Simulation summary

Q: What does PBEsol give for silver (Ag) (No. 166) (-3% uniaxial deformation along [1$\bar{1}$00])?
A: The mean atomic volume is 16.5 A^3/atom.
In the lab, unstrained Ag (Fm-3m) shows a volume of 17.06 Å³/atom (diffraction).

Task: estimate the PBE result for Pb2FeTaO6 (P4/mmm).
Answer: mean atomic volume 13.2 A^3/atom

Q: What does PBEsol give for SnZn2CdO4 (Pm)?
A: The mean atomic volume is 13.7 A^3/atom.

Q: What does PET-OMat-S (machine-learned potential) give for MnCaSSe (No. 8) (-1.6% uniaxial deformation along [100])?
A: The mean atomic volume is 21.6 A^3/atom.

Task: estimate the revTPSS result for InS (Fm-3m) (at 1 GPa).
Answer: mean atomic volume 22.0 A^3/atom
Experiment gives InS (Pnnm) at ambient pressure a volume of 23.29 Å³/atom (diffraction).

Q: What does PET-OMAD-S (machine-learned potential) give for Ta3Si (P42/n) (-0.8% uniaxial strain along [001])?
A: The mean atomic volume is 16.5 A^3/atom.

Q: What does rev-vdW-DF2 give for Si4C3Ge (P3m1)?
A: The mean atomic volume is 13.3 A^3/atom.

Task: estimate the rev-vdW-DF2 result for tetragonal platinum(II) sulfide ((100) biaxial strain, ε = +1.5%).
Answer: mean atomic volume 19.2 A^3/atom
Measurements on unstrained PtS (P42/mmc) find a volume of 18.36 Å³/atom (diffraction).